Calculated properties

We ran DFT-r2SCAN on Ca₃CoMn₆O₁₆ (space group Cm, no. 8) and found that its cell volume per atom is 11.1 Å3/atom.
We ran DFT-HSE06 on SrCuP (space group P6₃/mmc, no. 194) and found that its cell volume per atom is 20.9 Å3/atom.
We ran DFT-r2SCAN on NpGa₆ (space group P4/nbm, no. 125) and found that its cell volume per atom is 19.2 Å3/atom.
When LaFeIrSi₂ (space group I-4m2, no. 119) is calculated with DFT-r2SCAN, the cell volume per atom is 17.2 Å3/atom.
We ran r2SCAN+rVV10 on Rb₂CrMnAs₂ (space group Pccm, no. 49) and found that its cell volume per atom is 26.1 Å3/atom.
We ran DFT-r2SCAN on CsFePd3As2 (space group I4/mmm) and found that its cell volume per atom is 21.9 Å3/atom.
When Ba₃PtI₄ (space group P-3m1, no. 164) is calculated with rev-vdW-DF2, the cell volume per atom is 45.1 Å3/atom.
We ran r2SCAN+U on Ba4NiRe2O12 (space group R3m) and found that its cell volume per atom is 14.2 Å3/atom.
When BaCu₂TiSe₄ (space group Pma2, no. 28) is calculated with HSEsol, the cell volume per atom is 26.1 Å3/atom.
We ran DFT-r2SCAN on Th2Rh9B6 (space group P6/mmm) and found that its cell volume per atom is 13.8 Å3/atom.
We ran r2SCAN+U+rVV10 on Ba2Mn(HPO4)2(H2PO4)2 (space group P21/c) and found that its cell volume per atom is 11.1 Å3/atom. As measured, it has a volume of 11.32 Å³/atom (173 K, diffraction).
We ran DFT-r2SCAN on TaMo₄Sn₄ (space group I4/m, no. 87) and found that its cell volume per atom is 19.2 Å3/atom.